Simulation summary

rVV10 predicts that Bi2Mg2Ca [P-3m1] has an energy of formation of -0.5 eV per atom.

r2SCAN+D4 predicts that Sr2Si5N8 [Pmn21] has a lattice constant a of 5.694 Å, a lattice constant b of 6.814 Å and a lattice constant c of 9.312 Å.

HISS gives α-tellurium(IV) oxide (r2SCAN-optimized structure) a theoretical band gap of 4.8 eV. In the lab, it shows an optical gap of 3.75 eV (α).

BEEF-vdW gives ZnB12O24H10 [P2_1/c] an energy of formation of -1.9 eV per atom.

G0W0 from PBE gives InSb2Se4Br [C2/m] (after r2SCAN+rVV10 structural relaxation) a theoretical band gap of 1.6 eV. When it is measured, the band gap is 1.35 eV (UV-vis diffuse reflectance).

vdW-DF3-opt2 gives EuLiPSe4 [Ama2] an energy of formation of -0.9 eV per atom.

revTPSS gives WB4 [P63/mmc] a bulk modulus of 311 GPa. Experimentally, WB4 (hexagonal hP10, P63/mmc) has a bulk modulus of 262.5 GPa (single crystal, 295 K, single-crystal X-ray diffraction under pressure to 54 GPa).

GGA-PBE gives KClO4 [Pnma] a theoretical least direct gap of 5.58 eV. Experimentally, KClO4 (Pnma) has a band gap of 6.0 eV (approximate value).

revPBE predicts that AgCs2F4 [Cmce] has a lattice constant a of 14.664 Å, a lattice constant b of 6.887 Å and a lattice constant c of 6.887 Å.

PET-OMAD, harmonic, on a structure that the potential relaxed and DFT didn't gives tetragonal bismuth(III) oxychloride (remark: without LO-TO splitting) a top optical phonon of 467 cm⁻¹.

rev-vdW-DF2 predicts that Rh2O3 [R-3c] has a theoretical least direct gap of 0.88 eV. Experiment gives Rh2O3 (III, Pbca) a band gap of 1.2 eV.

HSEsol predicts that stannite CZGeSe [I-42m] has a lattice constant a of 5.534 Å and a lattice constant c of 11.127 Å. When it is measured, a = 5.606 Å (reported as stannite, Cu/Zn disorder likely, X-ray diffraction).

vdW-DF-cx predicts that Ti2Na2As2O [I4/mmm] has an energy of formation of -1.3 eV per atom.

revTPSS predicts that zinc-blende gallium monophosphide [F-43m] has an energy of formation of -0.4 eV per atom. Measurements on it find a formation enthalpy of -100.2 kJ/mol (zincblende, 298 K).

rVV10 predicts that Zn2EuP2 [P-3m1] has a spin moment of Eu of 6.70 μB.

PBE0 gives Sn4Ba8S15 [Pca2_1] a lattice constant a of 28.876 Å, a lattice constant b of 8.630 Å and a lattice constant c of 25.511 Å.

optB86b-vdW predicts that coulsonite (V2FeO4) has an elastic constant C33 of 235 GPa, an elastic constant C44 of 50.9 GPa and an elastic constant C66 of 50.9 GPa.

PBE0 predicts that Fe2LuO4 [R-3m] has a theoretical least direct gap of 2.12 eV. Measurements on Fe2LuO4 (R-3m) find an optical gap of 0.5 eV (roughly, the onset of charge transfer from Fe²⁺ to Fe³⁺, at an unstated temperature, from optical transmittance, on a single crystal).

r2SCAN0 predicts that rock-salt LaS [Fm-3m] has an energy of formation of -2.5 eV per atom. Measurements on it find a formation enthalpy of -456 kJ/mol (298 K).

BEEF-vdW predicts that FeGe2 [I4/mcm] has a lattice constant a of 5.954 Å and a lattice constant c of 4.966 Å. When FeGe2 (I4/mcm) is measured, a = 5.911, c = 4.951 Å (CuAl2 type).

r²SCAN gives spinel cadmium thiochromite a lattice constant a of 10.284 Å. In the lab, it shows a = 10.19 Å (spinel).

revPBE+D3 predicts that Cr2N (chromium heminitride) [P-31m] has a lattice constant a of 4.718 Å and a lattice constant c of 4.400 Å. Measurements on it find a = 4.752, c = 4.429 Å.

rev-vdW-DF2 gives YbKSiS4 [P2_1] an energy of formation of -1.3 eV per atom.

HSEsol gives DyFeO3 (dysprosium ferrite) [Pnma] an electronic permittivity of 5.06.

HSE06, corrected for spin-orbit coupling predicts that BiKSe2 [R-3m] has a theoretical band gap of 1.2 eV. Experiment gives it a band gap of 1.09 eV (powder, diffuse reflectance).

vdW-DF3-opt2 gives hexagonal perovskite Ta4Ba5O15 a lattice constant a of 5.792 Å and a lattice constant c of 11.808 Å. Experiment gives it a = 5.79, c = 11.75 Å (Ta4Ba5O15 type).

r²SCAN predicts that alpha-Bi2O3 [P21/c] has a cohesive energy of 3.87 eV per atom. In experiments on it, the cohesive energy is 1735.6 kJ/mol (298.15 K, enthalpy of atomisation at 298 K).

r2SCAN+rVV10 gives SbSeI (antimony selenide iodide) [Pnma] a lattice constant a of 8.835 Å, a lattice constant b of 4.141 Å and a lattice constant c of 10.497 Å. Experimentally, it has a = 8.708, b = 4.131, c = 10.422 Å (on the paper's own axes).

r²SCAN predicts that Li2B4O7 (LB4) [I4_1cd] has a static permittivity of 6. In experiments on it, the static permittivity is 8.2 (single crystal, surface-wave substrate).

GGA-PBE predicts that Ga3Co [P4_2/mnm] has a volume of 16 Å³ per atom. In the lab, it shows a volume of 15.33 Å³/atom (diffraction).

MS2 gives NdTe2 (neodymium ditelluride) [P4/nmm] an energy of formation of -1.4 eV per atom.

HSE06+D3 predicts that rhombohedral titanous fluoride has a theoretical band gap of 2.7 eV.